Y2O2Te (space group I4/mmm), +2% biaxial strain in the (001) plane by DFT-PBEsol → hole conductivity effective mass (directional harmonic mean) 0.429 m0, E(ε) − E(0) 9.193 meV per atom, mean biaxial stress (tension positive) 3.931 GPa
HfSi3O8 (space group P3m1) by DFT (r2SCAN) → hole conductivity effective mass (directional harmonic mean) 1.627 m0
Sc2LaAlO6 (space group R3, no. 146), in the unit cell of Sc2InAlO6 by DFT-PBEsol → hole conductivity effective mass (directional harmonic mean) 1.730 m0
BAlPSb (space group P3m1) by DFT-PBE → hole conductivity effective mass (directional harmonic mean) 0.265 m0
Sr2ScTaO6 (space group Amm2, no. 38) by DFT-PBEsol (remark: doubtful) → hole conductivity effective mass (directional harmonic mean) 1.528 m0
zincblende silicon carbide, strained +3.6% in shear between [001] and [110] by DFT-PBE → hole conductivity effective mass (directional harmonic mean) 0.511 m0, E(ε) − E(0) 10.23 meV per atom, τ_shear 8.559 GPa [measured: unstrained SiC (3C, F-43m): hole mass 0.45 m_e]
Cd4S2SeTe (space group P3m1) by SCAN (remark: doubtful: the gap is so narrow that the bands may be inverted) → hole conductivity effective mass (directional harmonic mean) 0.217 m0
Cu2InAlO4 (space group P-3m1, no. 164) by RPBE (remark: doubtful) → hole conductivity effective mass (directional harmonic mean) 3.175 m0
SrAl2SnO6 (space group R32) by revPBE (remark: doubtful) → hole conductivity effective mass (directional harmonic mean) 2.202 m0
Ti2N2S (space group Cmc21, no. 36) by DFT-PBEsol (remark: doubtful) → hole conductivity effective mass (directional harmonic mean) 1.516 m0
PZT 50/50 (Pb2ZrTiO6) (space group Pmm2, no. 25), (001)-plane biaxial strain: +1% by SCAN (remark: doubtful) → hole conductivity effective mass (directional harmonic mean) 0.560 m0
silica (SiO2) (space group C2/c, no. 15) by DFT-PBE (remark: doubtful) → hole conductivity effective mass (directional harmonic mean) 2.605 m0
Ba2SnGeF12 (space group C2/m, no. 12) by optB86b-vdW → hole conductivity effective mass (directional harmonic mean) 3.140 m0
Sr2PbHfO6 (space group Pmm2, no. 25) by DFT-PBE (remark: doubtful) → hole conductivity effective mass (directional harmonic mean) 1.753 m0
Na2TaNbO6 (space group Pm, no. 6) by BLYP (remark: doubtful) → hole conductivity effective mass (directional harmonic mean) 1.642 m0
cubic perovskite cesium lead bromide, ε_[111] = +1.6%, uniaxial by DFT-PBE → hole conductivity effective mass (directional harmonic mean) 0.182 m0, E(ε) − E(0) 0.402 meV per atom, σ_uniaxial (tensile > 0) 0.186 GPa [measured: unstrained CsPbBr3 (Pnma): hole mass 0.26 m_e (angle-resolved photoelectron spectroscopy)]
Sr2CaHf2O7 (space group I4mm, no. 107), P = 1.5 GPa by DFT-PBE → hole conductivity effective mass (directional harmonic mean) 1.381 m0
YTlSSe (space group R3m, no. 160) by DFT-PBE → hole conductivity effective mass (directional harmonic mean) 0.312 m0
CdZnSe2 (space group P-3m1, no. 164) by optB88-vdW → hole conductivity effective mass (directional harmonic mean) 0.980 m0
BaPbSn2O6 (space group Amm2) by DFT-PBE → hole conductivity effective mass (directional harmonic mean) 1.411 m0
Ca6Bi3Br2Cl (space group P31m) by LAK (remark: doubtful) → hole conductivity effective mass (directional harmonic mean) 0.674 m0
LuInGa2O6 (space group R3, no. 146), (0001)-plane biaxial strain: +0.8% by DFT-PBEsol (remark: doubtful) → hole conductivity effective mass (directional harmonic mean) 2.574 m0
Al4PAsSb2 (space group P1) by DFT (LDA) → hole conductivity effective mass (directional harmonic mean) 0.208 m0
Zn4SiGe3N8 (space group P1, no. 1), ε_[010] = -2.4%, uniaxial by DFT (r2SCAN) → hole conductivity effective mass (directional harmonic mean) 1.300 m0, E(ε) − E(0) 4.158 meV per atom, σ_uniaxial (tensile > 0) -4.704 GPa